First-principles data

Task: estimate the HSE06 result for HfTi2S3 in P-62c, no. 190.
Answer: formation energy -1.64 eV per atom

Q: What does PBEsol give for LaAg4 in I4/mmm, no. 139?
A: The formation energy is -0.17 eV per atom.

Task: estimate the PBEsol result for LiRh2Ga in Fm-3m, no. 225.
Answer: formation energy -0.50 eV per atom

Q: What does PET-MAD-S 1.6 (machine-learned potential) give for perovskite potassium zinc fluoride?
A: The formation energy is -2.86 eV per atom.

Task: estimate the PBEsol+SOC result for NbRh2Pt in P4/mmm, no. 123 (remark: doubtful: it includes the strain energy of another functional's geometry).
Answer: formation energy -0.61 eV per atom

Q: What does LDA give for HgGePAs in I212121, no. 24 (remark: doubtful: it includes the strain energy of another functional's geometry)?
A: The formation energy is 0.03 eV per atom.

Task: estimate the optPBE-vdW result for NaFePb2O6 in R3, no. 146 (remark: doubtful).
Answer: formation energy -1.32 eV per atom

Q: What does MS0 give for CsH2PO3S in Cm, no. 8?
A: The formation energy is -1.62 eV per atom.

Q: What does MS2 give for BaLuTe2 in R-3m (remark: doubtful: it includes the strain energy of another functional's geometry)?
A: The formation energy is -1.50 eV per atom.

Q: What does PET-MAD-S 1.6 (machine-learned potential) give for Ta2Al3In in Fmmm, no. 69?
A: The formation energy is 0.10 eV per atom.

Q: What does HSE06+D3(BJ) give for bismuth sulfobromide in P3m1, no. 156 (remark: doubtful: it includes the strain energy of another functional's geometry)?
A: The formation energy is -0.69 eV per atom.
When BiSBr (Pnma) is measured, the formation enthalpy is -168.2 kJ/mol (powder, 298 K, decomposition pressure measurements).

Q: What does PET-MAD-S 1.6 (machine-learned potential) give for RbCdYBr3Cl3 in P1, no. 1?
A: The formation energy is -2.04 eV per atom.

Task: estimate the vdW-DF2 result for ScBr2I in C2/m, no. 12.
Answer: formation energy -1.90 eV per atom

Task: estimate the r²SCAN+rVV10 result for HgSn4SeTe4 in I4mm, no. 107.
Answer: formation energy -0.26 eV per atom

Q: What does AM05 give for MgPbSn4S6 in P2/m (remark: doubtful: it includes the strain energy of another functional's geometry)?
A: The formation energy is -0.52 eV per atom.

Q: What does PET-OMAD-S (machine-learned potential) give for SrPd2Au in R-3m, no. 166?
A: The formation energy is -0.45 eV per atom.

Task: estimate the r2SCAN result for Mg2Zr2Ag in I4/mmm, no. 139.
Answer: formation energy -0.10 eV per atom

Task: estimate the RPA@r²SCAN result for BGe2P in I-42d, no. 122.
Answer: formation energy -0.05 eV per atom

Task: estimate the PBEsol result for NaRb2TlF6 in R-3.
Answer: formation energy -2.45 eV per atom

Q: What does r2SCAN give for Mg2Pt6B in Fm-3m, no. 225?
A: The formation energy is -0.70 eV per atom.

Q: What does PBEsol give for Fr2Ag3Cl5 in C2/m?
A: The formation energy is -1.05 eV per atom.

Task: estimate the HSE06 result for Nb3C in Cmcm, no. 63.
Answer: formation energy -0.22 eV per atom

Task: estimate the PBEsol result for GaB4As4Sb in I-4.
Answer: formation energy 0.06 eV per atom

Task: estimate the r2SCAN result for Hf6NbCr2In3 in Cmmm, no. 65.
Answer: formation energy -0.08 eV per atom

Q: What does PBEsol give for MgHg2O3 in Pmm2?
A: The formation energy is -1.02 eV per atom.

Task: estimate the r2SCAN result for TaAlRu3 in Cmcm, no. 63.
Answer: formation energy -0.47 eV per atom

Q: What does HSE06 give for Ag9Cu in P4/mmm, no. 123?
A: The formation energy is 0.02 eV per atom.

Task: estimate the PET-OMat-S (machine-learned potential) result for Ba2PdCuAl6 in R-3m.
Answer: formation energy -0.34 eV per atom

Task: estimate the LDA result for Cu2HgSnSSe3 in Cm.
Answer: formation energy -0.30 eV per atom

Task: estimate the PBEsol result for GaIn3As2BiSb in Cm, no. 8.
Answer: formation energy -0.09 eV per atom

Task: estimate the PBEsol result for CsRbPtH2 in R3m.
Answer: formation energy -0.30 eV per atom

Task: estimate the PBEsol result for gamma-Si3N4 in Fd-3m.
Answer: formation energy -1.14 eV per atom
Experiment gives it a formation enthalpy of -776 kJ/mol, or -1.149 eV/atom (powder, oxide melt drop solution calorimetry).